Simulation summary

LiSrP [P-6m2, no. 187], (11-20)-oriented surface, slab thickness = 6.4 Å by LDA → IP 3.46 eV
TiSiC2 [P-4m2], (100) surface, 7.9 Å film by GGA-PBEsol → IP 4.41 eV
KP [P212121], (100) surface, 15.0 Å film by HSE → IP 2.50 eV
RbKSe5 [Cm, no. 8], (010)-oriented surface, slab thickness = 16.8 Å by r²SCAN → IP 4.53 eV
ScBiO3 [Pnma], (100) surface, 5.8 Å film by r²SCAN → IP 5.56 eV
WMoSe2Te2 [Cm, no. 8], sheet, number of layers: 3 by MS2 (remark: doubtful) → IP 4.96 eV
SnI2 [C2/m, no. 12], sheet, number of layers: 2 by r²SCAN+rVV10 → IP 5.97 eV [measured: SnI2 (C2/m): ionisation energy = 5.64 eV (film, UPS)]
PbSnTe2 [R3m, no. 160], (11-20)-oriented surface, slab thickness = 8.8 Å by GGA-PBEsol → IP 4.52 eV
Fr2Te3 [Cmc21], (110) surface, 20.8 Å film by HSE → IP 4.37 eV
Ca3SnSe4 [P4/mmm], (110) surface, 14.7 Å film by r²SCAN → IP 3.85 eV
Mg2Si3O8 [C2/m, no. 12], (110)-oriented surface, slab thickness = 14.2 Å by HISS → IP 9.23 eV
LuCuO3 [Pnma, no. 62], (100)-oriented surface, slab thickness = 9.1 Å by GGA-PBEsol → IP 5.98 eV
Rb2MgCl2I2 [I4/mmm, no. 139], (100)-oriented surface, slab thickness = 12.7 Å by r²SCAN → IP 5.58 eV
CsMgBr3 [P6_3/mmc, no. 194], (10-10)-oriented surface, slab thickness = 19.6 Å by r²SCAN → IP 6.05 eV
Cs2Tl3Cl5 [C2/m], (010) surface, 9.1 Å film by optB88-vdW → IP 5.18 eV
GeSi2 [Pmna, no. 53], (001)-oriented surface, 11.0 Å film with H-terminated surfaces by LDA → IP 4.77 eV
BeZnGe2As4 [I-4, no. 82], (100)-oriented surface, slab thickness = 11.0 Å by r²SCAN+D3(BJ)-ATM → IP 5.29 eV
GeO2 [Pnma, no. 62], (100)-oriented surface, slab thickness = 9.7 Å by GGA-PBEsol → IP 7.01 eV
Cd3Hg2SeTe4 [R3m, no. 160], (11-20)-oriented surface, slab thickness = 9.1 Å by BEEF-vdW → IP 5.43 eV
MgZn4S3Te2 [R3m], (11-20) surface, 6.0 Å film by GGA-PBEsol → IP 5.72 eV
LaOH [F-43m, no. 216], (110)-oriented surface, slab thickness = 11.9 Å by LDA → IP 4.61 eV
NbSe2I2, sheet by vdW-DF-cx → IP 5.13 eV
Ag2GaBO4 [I-4, no. 82], (100)-oriented surface, slab thickness = 4.8 Å by r²SCAN → IP 4.91 eV
K2BC3N3 [Fdd2, no. 43], (010)-oriented surface, slab thickness = 10.0 Å by LDA → IP 3.97 eV